DFT results

Crystal; Symmetry; Method; Result; lab value
LaYCF; P-3m1; r2SCAN+rVV10, harmonic; "lowest Γ-point optical phonon frequency (r2SCAN, negative if imaginary) 49 1/cm; ω_max(Γ) (r2SCAN, no LO-TO splitting) 516 1/cm; r2SCAN minimum phonon frequency ω_min over cell-doubling modes (< 0 if imaginary) 9 1/cm; largest-magnitude imaginary frequency in the r2SCAN phonon spectrum (shown as negative, 0 if none) 0 1/cm; phonon cutoff frequency from r2SCAN 518 1/cm; mode-averaged phonon frequency ω_avg from the r2SCAN meta-GGA 236 1/cm"; -
Sr3Al2As4; C2/c; r2SCAN+rVV10; magnetic moment per atom 0.00 μ_B/atom; -
PtAlSi; Pnma; DFT-PBE; average volume per atom 16.6 A^3/atom; -
KNa2AgBr4; I-4m2; r2SCAN+rVV10; "wavenumber of the softest optical phonon 26 1/cm; highest zone-centre vibrational frequency including the LO shift 225 1/cm; in-phase vibration frequency of Ag and its periodic replicas 50 1/cm"; -
BaNi2Sb2; I4/mmm; DFT-PBEsol; magnetic moment per atom 0.00 μ_B/atom; -
LaPt2Ag3; P6/mmm; DFT (r2SCAN); "ω_max(Γ) without LO-TO splitting 245 1/cm; wavenumber of the softest optical phonon 43 1/cm; in-phase vibration frequency of La and its periodic replicas 76 1/cm"; -
Na3LuF6; Cm; hybrid DFT (HSE06); theoretical Eg^dir 8.64 eV; -
RbMg2GaF6; R3m; DFT (r2SCAN); signed distance to the hull of all other phases (positive above) 112 meV/atom; -
YZnAl; P63mc; DFT-PBEsol; room-temperature resistivity 18.7 μΩ cm; -
Sr2TaO4; I4/mmm; r2SCAN+rVV10; magnetic moment per atom 0.00 μ_B/atom; -
RhReAs2Te2; P21; r2SCAN+rVV10; magnetic moment per atom 0.00 μ_B/atom; -
Hg26Pb15Se11; P4/mmm; DFT (r2SCAN); formation energy from the elements -0.26 eV atom⁻¹; -
Hg2GeSe4; I-42m; r2SCAN+rVV10; magnetic moment per atom 0.00 μ_B/atom; -
ordered Rb0.5K0.5Au2; Cmcm; r2SCAN+rVV10; magnetic moment per atom 0.00 μ_B/atom; -
Zr2SiTe2; R-3m; r2SCAN+rVV10; magnetic moment per atom 0.00 μ_B/atom; -
BaH2TeO2F4; Pmn21; DFT (r2SCAN); theoretical energy band gap 5.45 eV; optical gap 5.9 eV